Computed values

Hf2NbSi4V in Pmmm by PET-OMAD-S (machine-learned potential) => cell volume per atom 15.6 Å³ per atom
AsCuHg in P4/nmm, pressure: 6 GPa by DFT-r2SCAN => cell volume per atom 17.3 Å³ per atom
ordered Hg0.5Zn0.5S0.5Se0.5 in P3m1 by DFT-r2SCAN => cell volume per atom 24.3 Å³ per atom
O6ReW in P4/mmm, pressure: 9 GPa by DFT-PBE => cell volume per atom 13.4 Å³ per atom
ordered Hf0.5Ti0.5WSi2 in Pm, +1% (001) biaxial strain by SevenNet-0 (machine-learned potential) => cell volume per atom 15.1 Å³ per atom
fcc Sb by DFT-r2SCAN => cell volume per atom 27.2 Å³ per atom; vs experiment: volume 24.49 Å³/atom (diffraction)
In3N6Sc2Y in Cm, -1.2% (001) biaxial strain by MACE-MPA-0 (machine-learned potential) => cell volume per atom 12.7 Å³ per atom
FeNbS4 in P-6m2, spin-unpolarized by PBE+D3(BJ) => cell volume per atom 16.9 Å³ per atom